DFT results

Experiment gives MgO (Fm-3m) at ambient pressure a volume of 9.34 Å³/atom (300 K, diffraction). Within PBEsol, MgO (space group Pm-3m) (at 16 GPa) is found to have a mean atomic volume of 8.3 Å³ per atom.